Calculated properties

SiSn in P3̄m1, #164 by MS2 => mean Fermi speed 4.757 10⁵ m/s
TiGa₃ in Pm3̄m, #221 by DFT (LDA) (remark: doubtful) => mean Fermi speed 5.528 10⁵ m/s
PdGe in Pmma by DFT-PBE (remark: doubtful) => mean Fermi speed 6.361 10⁵ m/s
LuIn₃ in Pm3̄m, #221 by WC (remark: doubtful) => mean Fermi speed 7.317 10⁵ m/s
simple cubic Si by DFT-PBE (remark: doubtful) => mean Fermi speed 13.24 10⁵ m/s
CaCuOS in Pmmm, #47 by rSCAN => mean Fermi speed 6.541 10⁵ m/s
TeSe₃ in P4/mmm, #123 by DFT (LDA) => mean Fermi speed 12.83 10⁵ m/s
MnPtNi2 in R-3m by DFT-PBEsol (remark: not the ground state) => mean Fermi speed 2.410 10⁵ m/s, spin polarization near the Fermi level -1.76 %, maximum atom-resolved spin moment 2.800 μ_B
HfZrN₂ in P6̄m2, #187, -1.5% biaxial strain in the (11-20) plane by DFT-PBE (remark: doubtful) => mean Fermi speed 4.713 10⁵ m/s
hcp Hf in P63/mmc by DFT-PBE (remark: doubtful) => mean Fermi speed 3.631 10⁵ m/s
Zr₂PtCu in P4/mmm, #123 by r²SCAN+SOC (remark: doubtful) => mean Fermi speed 3.225 10⁵ m/s
TiMoAl₂ in P4/mmm, #123 by PW91 (remark: doubtful) => mean Fermi speed 2.964 10⁵ m/s
ZrTiGe₂ in R3̄m, #166, +0.8% uniaxial strain along [0001] by rev-vdW-DF2 (remark: doubtful) => mean Fermi speed 3.710 10⁵ m/s
Bi3Ge in Cm, on the lattice of Bi3Sb by DFT-PBE (remark: doubtful) => mean Fermi speed 6.439 10⁵ m/s
ZrTiSi₂ in P2/m, #10, on the lattice of ZrTiGe2 by DFT-PBEsol (remark: doubtful) => mean Fermi speed 3.058 10⁵ m/s
AlPN₂ in P6̄m2, #187 by r²SCAN+rVV10 (remark: doubtful) => mean Fermi speed 5.037 10⁵ m/s
cubic CrN, -2% uniaxial strain along [111] by DFT (r2SCAN) (remark: not the ground state) => mean Fermi speed 2.559 10⁵ m/s, spin polarization near the Fermi level 74.82 %, maximum atom-resolved spin moment 2.847 μ_B; vs expt.: unstrained CrN (Fm-3m): ordered moment = 2.4 μB (for Cr, in the orthorhombic phase below the Néel point, by neutron diffraction)
InAlNSb in R3m, #160 by DFT-PBE (remark: doubtful) => mean Fermi speed 4.076 10⁵ m/s
AuBNBr in P3m1, #156 by AM05 => mean Fermi speed 2.016 10⁵ m/s
GeSb in Fm3̄m, #225 by DFT-PBEsol => mean Fermi speed 14.30 10⁵ m/s, G_Hill 36.93 GPa, VRH Young's modulus 94.37 GPa, C11 175.8 GPa, C12 18.19 GPa, C44 21.01 GPa
ThPb in Pm-3m by DFT (r2SCAN) (remark: doubtful) => mean Fermi speed 3.328 10⁵ m/s
TiMoN₂ in P3̄m1, #164, +1% biaxial strain in the (0001) plane by DFT-PBE => mean Fermi speed 3.246 10⁵ m/s, energy relative to the unstrained structure 3.742 meV per atom, average in-plane stress (tensile positive) 5.907 GPa
WSi2 in P6/mmm by DFT (LDA) (remark: doubtful) => mean Fermi speed 7.543 10⁵ m/s
HfTiN₂ in P6̄m2, #187 by MS2 (remark: doubtful) => mean Fermi speed 4.163 10⁵ m/s